Calculated properties

Calculations on a (110) slab of TaO2 in I4_1/amd (4.3 Å thick film) with MACE-MPA-0 (machine-learned potential) yield a specific surface energy of 1.75 J/m2. With PBEsol, we obtain for a lead substitutional on tantalum in HfTaMoSi6 in P2 (on 1 of 4 sublattice sites) a unit-cell edge length a of 4.781 Å, a cell parameter along the b axis of 6.683 Å, a lattice parameter c of 4.782 Å, an average distance from the dopant site to its 10 nearest neighbors of 2.879 Å and a lattice volume change on a per-atom basis of 2.898 %. Calculations on Sb substituting for Se (site 2 of 4) in Cd3Hg3S2Se4 in P3m1 (8.33% Sb) with r²SCAN (remark: doubtful: the moment doesn't fit the electron count, so bands are partly filled on this k-mesh) yield a net magnetic moment of the simulation cell (spin only) of 0.556 μB and a maximum site-projected spin moment of 0.100 μB. Calculations on CuInTe2 in C2/m with PET-OMAD-S (machine-learned potential) yield a cell volume per atom of 23.9 A^3/atom. Measurements on CuInTe2 (I-42d) find a volume of 29.33 Å³/atom (diffraction). Calculations on GeSiO4 in F222 with PBE yield an effective mass of electrons of 0.39 m₀. With HSE06@PBE, we obtain for a selenium substitutional on fluorine in KAuF4 in I4/mcm (on 1 of 16 sublattice sites) a theoretical gap between the highest occupied and lowest unoccupied levels of 1.551 eV, a net magnetic moment of the simulation cell (spin only) of 1 μB and a maximum site-projected spin moment of 0.359 μB. With rigid-ion Morse (force field), we obtain for a (100) slab of ZrTiO4 in I-4m2 (5.9 Å thick film) a specific surface energy of 1.74 J/m2. With GFN1-xTB (tight binding), we obtain for In substituting for Si (site 2 of 3) in GeSi3C4 in P3m1 (8.33% In) a theoretical maximum gap around the Fermi energy of 2.311 eV and a theoretical gap between the highest occupied and lowest unoccupied levels of 0.000 eV. With PBE, we obtain for a (100) slab of Y2AlSi2 in Immm (10.2 Å thick film) a near-Fermi-level density of states (DOS, window half-width ≈ 0.2 eV) of 0.637 states/eV per atom. With PBE, we obtain for MgH2WO5 in P-1 an effective mass of electrons of 3.31 m₀. Calculations on a (010) slab of β-PtI2 (12.8 Å thick film) with PBEsol yield an electron affinity of 5.06 eV. Calculations on the (11-20) surface of In4NPAs2 in R3m (8.1 Å film) with PBEsol yield an electron affinity of 4.45 eV. With MACE-MPA-0+D3(BJ) (machine-learned potential), we obtain for an aluminum substitutional on tin in a sheet of SnSb2Te4 (at an equibiaxial in-plane strain of +1%, 1 of every 4 replaced) a substitution energy of 0.10 eV. Calculations on a (11-20) slab of BiCu in P6_3/mmc (6.6 Å thick film) with r²SCAN yield a theoretical energy gap of 0.00 eV. Experiment gives bulk BiCu (NiAs type, P63/mmc) a band gap of 0 eV (a metal, no gap). With LDA, we obtain for the (010) surface of TiRuO4 in Cmmm (13.3 Å film) a near-Fermi-level density of states (DOS, window half-width ≈ 0.2 eV) of 0.638 states/eV per atom, an electron spin polarization in an energy window around EF of -11.59 % and a maximum site-projected spin moment of 0.405 μB. With PBE, we obtain for a neutral single vacancy in fcc Au (27-atom supercell, elemental reference states) (remark: doubtful: it includes the strain energy of another functional's geometry) an E_form of 0.35 eV. When Au (fcc, Fm-3m) is measured, the vacancy formation energy is 0.94 eV (dilatometry and X-ray lattice expansion). Calculations on a two-dimensional (2D) nanosheet of W2S3Se in Pm (1 layer thick) with PET-MAD-S 1.6+D3(BJ) (machine-learned potential) yield a heat of formation of -0.83 eV atom⁻¹. With SevenNet-l3i5 (machine-learned potential), we obtain for the (001) surface of cotunnite-type SrH2 in Pnma (18.0 Å film) a specific surface energy of 0.44 J/m2. Calculations on the (010) surface of W3Ag in Cmmm (4.4 Å film) with PET-MAD-S 1.6 (machine-learned potential) yield a specific surface energy of 2.53 J/m2. With r²SCAN, we obtain for a silver substitutional on platinum (6-fold site) in BaPt5 in P6/mmm (Ag doping level: 10%) (remark: doubtful: the average over energy may be far from the value at the Fermi level itself, and can even change the other way) a near-Fermi-level density of states (DOS, window half-width ≈ 0.4 eV) of 0.628 states/eV per atom. Calculations on a neutral missing tungsten atom in WRuSi in P31m (27-atom supercell, elemental reference states) with BLYP (remark: doubtful: it includes the strain energy of another functional's geometry) yield an E_form of 0.18 eV. Calculations on ScB3O6 in C2 with PBE yield a theoretical maximum gap around the Fermi energy of 4.226 eV and a theoretical gap between the highest occupied and lowest unoccupied levels of 4.226 eV. With r²SCAN, we obtain for Zn3CdTe2Se2 in Fmm2 an effective mass of electrons of 0.11 m₀. Calculations on a (010) slab of AuCu3Sn4 in C2/m (4.2 Å thick film) with r²SCAN yield a workfunction of 4.56 eV.